Calculated properties

Compound  Space group  System  Theory  Result  expt.
B4PN3  P-43m  -  RPBE  calculated minimum direct band gap 1.807 eV  -
Ir$_{2}$CoNiSi$_{4}$  Pm, monoclinic  strained +3.6% in shear between [001] and [010]  PBE  average nearest-neighbor distance ⟨d$_{NN}$⟩ 2.344 Å; distance from silicon to the closest atom in its first coordination shell 2.299 Å; d$_{max}$ from Si to its first coordination shell 2.809 Å  -
MgCdZnO$_{3}$  Cm, monoclinic  strained +3% in shear between [010] and [001]  PBEsol  calculated minimum direct band gap 0.810 eV  -
Ba$_{2}$ZrTiO$_{6}$  Amm2, orthorhombic  -  PBE  calculated E$_{g}$ 2.77 eV  Ba2ZrTiO6 (alloy, Pm-3m): band gap = 3.3 eV (diffuse reflectance)
tetragonal ZrO$_{2}$  -  -  GW (G0W0@PBE)  calculated minimum direct band gap 5.654 eV  ZrO2 (tetragonal, P42/nmc): smallest direct gap = 5.87 eV (film, nanostructure, 5 nm layers in Al2O3 nanolaminate, Al2O3 absorption subtracted, optical transmission and reflection)
KInTe2  I4/mcm  on the lattice of TlInTe2  PBEsol  min. optical phonon freq. at Γ (imag. as negative) 45.41 cm⁻¹  -
ZnTe  F-43m  -  GW (G0W0@PBE)  calculated minimum direct band gap 2.236 eV  band gap = 2.26 eV (298 K)
Pd$_{2}$Mg$_{3}$  P$\bar{3}$m1, trigonal  using the Pd$_{2}$In$_{3}$ cell parameters  LAK  calculated E$_{g}$ 0.00 eV  -